* Ni$_2$LuGe$_2$ in #139: MACE-MPA-0 (machine-learned potential) volume 15.8 Å³ per atom
* nickel monosilicide in #59: MACE-MPA-0 (machine-learned potential) (remark: doubtful: it relaxed to a cell whose proportions differ from the given one's by over 8%) volume 11.5 Å³ per atom [observed: NiSi (Pnma): volume = 12.09 Å³/atom (diffraction)]
* PdCo in #187: DFT (PBEsol) volume 12.8 Å³ per atom
* Mg$_3$Cs$_3$Br$_7$Cl$_2$ in #12: DFT (PBEsol) volume 30.8 Å³ per atom
* Ga$_5$In$_2$AlAs$_8$ in #8: DFT (PBE) volume 25.1 Å³ per atom
* NbTi$_2$N$_3$ in #139: PET-OMAD-S (machine-learned potential) volume 9.7 Å³ per atom
* HgCd$_4$S$_5$ in #160: Stillinger-Weber (force field) volume 24.9 Å³ per atom
* Pr2InGe2 in P4/mbm: DFT (PBEsol) volume 23.4 Å³ per atom [observed: volume = 24.66 Å³/atom (diffraction)]
* Si$_7$Ge in #215: DFT (PBE) volume 20.9 Å³ per atom
* Ga$_3$InCd$_2$O$_8$ in #166: DFT (PBEsol) volume 12.1 Å³ per atom
* beryllium chloride in #164: PBE+D3(BJ) volume 17.3 Å³ per atom [observed: BeCl2 (Ibam): volume = 22.58 Å³/atom (diffraction)]
* Nb$_2$Ta$_2$Ba$_5$O$_{15}$ in #164: SevenNet-l3i5+D3(BJ) (machine-learned potential) volume 14.6 Å³ per atom
* TaLaSr$_2$As$_4$ in #12: PET-OMat-S (machine-learned potential) volume 26.7 Å³ per atom
* Mg$_5$S$_3$Se$_2$ in #160: PET-OMat-S (machine-learned potential) volume 24.6 Å³ per atom
* NbTaN$_2$ in #26: PET-OMAD-S (machine-learned potential) volume 12.7 Å³ per atom
* Zr$_2$HfCN$_2$ in #44: DFT (PBE) volume 12.3 Å³ per atom
* Ag$_3$Ni$_2$ in #12: EAM (force field) volume 15.1 Å³ per atom
* trigonal GST124: DFT (PBE) volume 30.4 Å³ per atom
* Cd$_4$PbS$_5$ in #12: DFT (r2SCAN) volume 21.4 Å³ per atom
* ZrHfS$_4$ in #12: rev-vdW-DF2 volume 22.2 Å³ per atom
* PtIrGe$_2$ in #31: DFT (LDA) volume 15.4 Å³ per atom
* aluminium chloride in #12: PET-OMat-S+D3(BJ) (machine-learned potential) volume 22.3 Å³ per atom [observed: volume = 22.09 Å³/atom (diffraction)]
* Ge2N2O in Cmc21: MACE-MPA-0+D3(BJ) (machine-learned potential) volume 13.8 Å³ per atom [observed: volume = 13.68 Å³/atom (diffraction)]
* α-CdSO4 in Pmn21: MACE-MPA-0 (machine-learned potential) volume 12.8 Å³ per atom [observed: volume = 12.12 Å³/atom (diffraction)]